First-principles data

Mn<sub>3</sub>FeNi<sub>4</sub> in P4/mmm, +1% isotropic strain within the (001) plane
functional: PBEsol
ε<sub>⊥</sub> (normal to the (001) plane): -1.602 %

Ir<sub>2</sub>N in P6<sub>3</sub>/mmc
functional: LDA (VWN)
DOS near E<sub>F</sub> (about ±0.2 eV): 0.935 states/eV per atom

MnPbSTe in R3m
functional: MACE-MPA-0 (machine-learned potential)
remark: not the ground state; doubtful: it relaxed to a cell whose proportions differ from the given one's by over 8%; without LO-TO splitting
highest Γ-point phonon frequency: 159 cm^-1

alpha-GeTe in R3m, +1.5% uniaxial strain along [11-20]
functional: PBE
volume per atom: 28.0 Å3/atom
measured: unstrained GeTe (Fm-3m): volume = 27.27 Å³/atom (diffraction)

HfPtSe4 in P2/m
functional: LDA
volume per atom: 21.8 Å3/atom

MnCoSn<sub>2</sub> in Fm-3m, -1.6% isotropic strain within the (111) plane
functional: PBEsol
remark: not the ground state
a-axis length: 6.370 Å
density ρ: 9.062 g/cm³
average nearest-neighbour interatomic distance: 2.709 Å
shortest Mn nearest-neighbour distance: 2.718 Å
largest Mn–ligand distance in the first coordination shell: 2.875 Å
ε<sub>⊥</sub> (normal to the (111) plane): 5.843 %

L12 TiCo<sub>3</sub> in Pm-3m
functional: PBEsol
volume per atom: 11.1 Å3/atom
measured: volume = 11.38 Å³/atom (diffraction)

W<sub>2</sub>HfSnSe<sub>8</sub> in C2/m
functional: PBEsol
DOS near E<sub>F</sub> (about ±0.4 eV): 0.450 states/eV per atom